At the LDA level, intermetallic FeIr<sub>7</sub> (space group Fm-3m, #225) (under 15 GPa pressure) (remark: not the ground state) shows a net moment of 0.00 μB per atom.
At the MS-B86bl level, intermetallic MnCo<sub>5</sub>Ni<sub>2</sub> (space group I4/mmm, #139) (cell parameters taken from MnCo<sub>5</sub>Pt<sub>2</sub>) shows a net moment of 1.78 μB per atom.
According to LDA, lanthanum orthoferrite (space group Imma, #74) has a net moment of 0.63 μB per atom. As measured, LaFeO3 (orthorhombic perovskite, Pnma) has a saturation moment per atom of 0.0088 μB (single crystal, in a saturating field, weak ferromagnetic moment of canted antiferromagnet, bulk).
At the AM05 level, intermetallic CoCu<sub>2</sub> (space group P-62m, #189) shows a net moment of 0.54 μB per atom.
At the GGA-PBEsol level, iron nickel zinc nitride (FeNi<sub>2</sub>ZnN) (space group P4/mmm, #123) shows a net moment of 0.24 μB per atom.
At the LDA level, Cr<sub>4</sub>Te<sub>5</sub>Se<sub>3</sub> (space group R3, #146) shows a net moment of 0.85 μB per atom.
According to TM, CeHCl<sub>2</sub> (space group P6<sub>3</sub>/mmc, #194) has a net moment of 0.25 μB per atom.
At the LDA level, diiron silicide (space group P-3m1, #164) ((0001) biaxial strain, ε = +1%) shows a net moment of 0.64 μB per atom.
At the HSE level, Co2ZnSn (space group I4/mmm) shows a net moment of 0.84 μB per atom.
At the HISS level, intermetallic CoRhFeGa (space group Pmmm, #47) shows a net moment of 1.31 μB per atom.
According to r2SCAN+SOC, MnSeF (space group P3m1, #156) (shear strain of +2.25% between the [11-20] and [1-100] directions) has a net moment of 1.33 μB per atom.
At the r²SCAN level, HfFe5 (space group F-43m) (+3.6% uniaxial strain along [110], other dimensions held) shows a net moment of 1.98 μB per atom.
According to WC, D03 Fe3Ga (space group Fm-3m) (at 4 GPa) has a net moment of 1.52 μB per atom.
According to r2SCAN+D3(BJ)-ATM, intermetallic Ti<sub>3</sub>Cu<sub>4</sub> (space group I4/mmm, #139) ((001) plane strained biaxially by +2%, remaining dimensions unchanged) has a net moment of 0.06 μB per atom.
According to HSE, molybdenum iron scandium nitride (MoFe<sub>2</sub>ScN) (space group P4/mmm, #123) (remark: not the ground state) has a net moment of 0.85 μB per atom.
At the HSE level, manganese vanadium oxide (Mn<sub>2</sub>VO<sub>4</sub>) (space group C2/m, #12) (remark: not the ground state) shows a net moment of 1.57 μB per atom.
At the vdW-DF-cx level, Au<sub>2</sub>Ni<sub>4</sub>MnMgN<sub>2</sub> (space group I4/mmm, #139) (remark: not the ground state) shows a net moment of 0.35 μB per atom.
According to HISS, rhombohedral Ba2LaRuO6 (space group #148) (-1.5% biaxial strain in the (0001) plane) (remark: not the ground state) has a net moment of 0.30 μB per atom.
At the LDA level, PtMnTe4 (space group P2/m) (remark: not the ground state) shows a net moment of 0.47 μB per atom.
According to AM05, intermetallic VRh<sub>2</sub>Sn (space group I4/mmm, #139) has a net moment of 0.33 μB per atom.
At the r²SCAN level, Fe3Ge (space group Fm-3m) (-2.4% uniaxial strain along [111]) shows a net moment of 1.78 μB per atom. Experiment gives unstrained Fe3Ge (Fm-3m) a saturation moment per atom of 1.323 μB (saturation magnetisation).
According to rVV10, VMoS<sub>3</sub>Te (space group P3m1, #156) has a net moment of 0.13 μB per atom.
According to HSEsol, SbFeO<sub>3</sub> (space group Pm, #6) (remark: not the ground state) has a net moment of 1.00 μB per atom.
According to WC, Cs2KCuF6 (space group Fm-3m) (-2.4% biaxial strain in the (111) plane) has a net moment of 0.20 μB per atom.
According to r²SCAN, intermetallic HfZrMoCo (space group P4mm, #99) (cell parameters taken from HfZrMoRh) has a net moment of 0.12 μB per atom.
According to LDA, NiAs-type CrSe (space group P63/mmc) (remark: not the ground state) has a net moment of 1.31 μB per atom.
According to HSE, CoNiZnSn (space group I-4m2) (on the lattice of CoNiZnGe) has a net moment of 0.37 μB per atom.
According to PBEsol+SOC, Mn<sub>2</sub>Fr<sub>2</sub>BrCl<sub>5</sub> (space group Amm2, #38) (+2.4% uniaxial strain parallel to [100]) (remark: not the ground state) has a net moment of 1.00 μB per atom.
According to WC, intermetallic VAu<sub>4</sub> (space group C2/m, #12) has a net moment of 0.00 μB per atom. In experiments on VAu4 (I4/m), the saturation moment per atom is 0.2013 μB (pulsed-field magnetization).
According to LDA, sodium lanthanum ruthenium oxide (NaLa<sub>2</sub>RuO<sub>6</sub>) (space group C2/m, #12) (remark: not the ground state) has a net moment of 0.30 μB per atom.
At the AM05 level, intermetallic Sc<sub>2</sub>MnFeAu<sub>8</sub> (space group I4/mmm, #139) shows a net moment of 0.60 μB per atom.
At the r²SCAN level, Zr2Cu3Ga (space group R-3m) shows a net moment of 0.42 μB per atom.